* LaI3 (P63/m, no. 176): r2SCAN+rVV10 net moment 0.00 μB per atom
* RbCaCl2F (P4/mmm): r2SCAN volume 26.2 Å³ per atom
* W2Re2C3 (R-3m, no. 166): r2SCAN volume 10.8 Å³ per atom
* CrMn3Co2Ge2 (P-4m2): r2SCAN largest atomic moment 3.34 μB, magnetisation 0.59 T, size of the spin polarisation at Fermi level 56 %, lead of parallel spins over the best other order -186 meV per magnetic atom
* NbO2I (Pnma, no. 62): r2SCAN+rVV10 shear modulus 29 GPa, Young's modulus 72 GPa
* YMn3CoB (P6/mmm, no. 191), transition: Curie: r2SCAN linear response, mean field mean-field Curie temperature by linear response 1181 K
* AlMoO3 (R32, no. 155): r2SCAN+U volume 10.1 Å³ per atom
* zinc-blende FeN (F-43m): PBE energy of formation -0.13 eV per atom
* TcAl2 (I4/mmm, no. 139), compare: structure: RPBE volume in RPBE 14.81 Å³ per atom, formation energy in RPBE -0.381 eV per atom, largest moment on an atom in RPBE 0.35 μB
* KFe3CuAs4 (P2, no. 3): r2SCAN+rVV10 (remark: the magnetic order is undecided) net moment 0.36 μB per atom
* Sr2HgS3 (Cmcm): r2SCAN energy of formation -1.70 eV per atom
* CsSmMnSe3 (Cmcm, no. 63): PBE volume 32.4 Å³ per atom [measured: volume 31.32 Å³/atom (153 K, diffraction)]
* CaFe11O16 (C222, no. 21): r2SCAN+U density 4.79 g/cm³
* Sc2Ni3Be14 (R-3m): r2SCAN energy of formation -0.29 eV per atom
* MnNiAs (Cmc21, no. 36): r2SCAN energy of formation -0.37 eV per atom
* KNa2As (Fm-3m): r2SCAN energy of formation -0.51 eV per atom
* Mg2FeO4 (C2/m, no. 12), double counting: following, kelvin: 600: PBEsol+DMFT at 600 K magnetic ions' share of the states at the poorer edge of that gap 43 %
* LaTeI (Pnma, no. 62): PBE volume 35.9 Å³ per atom
* LaIr3B2 (P6/mmm, no. 191), compare: mixture: LDA against the same mixture energy in LDA above the mixture of its competing phases 13 meV per atom
* Fr2BeOs(CN)6 (Fm-3m, no. 225): r2SCAN+rVV10 bulk modulus 74 GPa
* Ca3Mn2N2F4 (R-3m, no. 166): r2SCAN largest atomic moment 3.53 μB, magnetisation 0.00 T, lead of parallel spins over the best other order -574 meV per magnetic atom
* LaBi2O4Cl (P4/mmm, no. 123): r2SCAN+rVV10 shear modulus 35 GPa, Young's modulus 91 GPa
* LiF (Pm-3n, no. 223), no spin: PBE energy of formation -2.93 eV per atom [measured: LiF (Fm-3m): formation enthalpy -611.7 kJ/mol (298 K)]
* KHgCd (Pmna, no. 53): r2SCAN net moment 0.00 μB per atom
* CuMo2Cl7 (P21/m, no. 11): r2SCAN largest atomic moment 1.76 μB, magnetisation 0.00 T, lead of parallel spins over the best other order -555 meV per magnetic atom
* K2RuS2 (Immm): r2SCAN density 3.25 g/cm³, cohesive energy 3.61 eV/atom
* YCl3 (Pnma, no. 62): r2SCAN+rVV10 density 3.49 g/cm³, cohesive energy 4.75 eV/atom [measured: YCl3 (C2/m): density 2.67 g/cm³, cohesive energy 4.64 eV per atom (heats of formation)]
* Au2NbSe2 (Pm), no spin: r2SCAN volume 20.8 Å³ per atom
* Gd2GeWO8 (I-4, no. 82): r2SCAN largest atomic moment 6.89 μB, magnetisation 0.00 T, lead of parallel spins over the best other order -1 meV per magnetic atom
* NdYO3 (Cmc21, no. 36): r2SCAN (remark: 4f moments left out) net moment 0.00 μB per atom
* RbCrF3 (P3121, no. 152): r2SCAN+U largest atomic moment 3.11 μB, magnetisation 0.61 T
* Sr2CaNbN3 (P21/m, no. 11): r2SCAN energy of formation -1.10 eV per atom